First-principles data

With PET-OMat-S (machine-learned potential), we obtain for Co4GaAl3 (Pmmm) a volume per atom of 11.7 Å³/atom. Calculations on CdSnSeO₆ (#149) with LDA yield a C33 of 151.0 GPa, a C44 of 39.54 GPa, a VRH Poisson's ratio of 0.319, an aggregate compressional wave velocity VP of 5.737 km/s, a shear sound speed (polycrystalline) of 2.960 km/s and a Debye temperature from elastic wave velocities of 432.8 K. With HSE06, we obtain for wolframite-type magnesium tungsten oxide (+2.25% shear deformation between [100] and [010]) a calculated Eg (direct) of 4.952 eV. Measurements on unstrained MgWO4 (P2/c) find a band gap of 4.95 eV (77 K, excitation threshold of thermally stimulated luminescence). With PBEsol+DMFT, we obtain for Fe3GaSi2 (P6/mmm) (-1.6% biaxial strain in the (0001) plane) a maximum PM-phase persistent d-shell moment of 1.036 μ_B, a largest equal-time local magnetic moment of any d shell of 1.913 μ_B and a quasiparticle mass enhancement of 2.681. With MACE-MPA-0 (machine-learned potential), we obtain for BeHgMg₂Se₄ (#160) a C44 of 13.12 GPa, a VRH Poisson's ratio of 0.349, an aggregate compressional wave velocity VP of 3.935 km/s, a shear sound speed (polycrystalline) of 1.893 km/s and a Debye temperature from elastic wave velocities of 215.4 K. With PBEsol+SOC, we obtain for LaAg₂In (#225) a near-Fermi-level density of states (DOS, window half-width ≈ 0.4 eV) of 0.456 states/eV per atom. With PBEsol+U+SOC, we obtain for Sc₃As₂Bi (#164) a near-Fermi-level density of states (DOS, window half-width ≈ 0.2 eV) of 0.345 states/eV per atom. Calculations on magnetite (Fe3O4) (Fd-3m) (at 5 GPa) with PBEsol (remark: doubtful: the run may have ended in a false, metastable or unconverged electronic or spin state) yield a volume per atom of 9.1 Å³/atom. Measurements on Fe3O4 (Fd-3m) at ambient pressure find a volume of 10.56 Å³/atom (diffraction). Calculations on BaSrCa₂Ni₄Si₄ (#107) with PET-OMat-S (machine-learned potential) yield a G_VRH of 26.65 GPa, a VRH Young's modulus of 63.70 GPa, a highest zone-center phonon frequency of the computed cell of 343.1 1/cm, an energy relative to the composition-weighted average of BaCaNi₂Si₂ and SrCaNi₂Si₂ in their P4mm forms of 1.472 meV atom⁻¹, a VRH Poisson's ratio of 0.195 and an aggregate compressional wave velocity VP of 4.153 km/s. With r2SCAN+rVV10, we obtain for SnPtS₃Te (#156) a lattice constant a of 3.676 angstrom, a c-axis lattice parameter of 11.76 angstrom, a ρ of 6.483 g/cm^3 and an average distance from each atom to its closest neighbor of 2.553 angstrom. Calculations on BaSbSi (#187) (keeping the BaGeSi lattice) with SCAN yield a near-Fermi-level density of states (DOS, window half-width ≈ 0.2 eV) of 0.440 states/eV per atom. With SevenNet-0 (machine-learned potential), we obtain for BaSrBiTaO6 (Cm) a lowest optical phonon frequency at Γ (imaginary shown as negative) of -33.19 1/cm.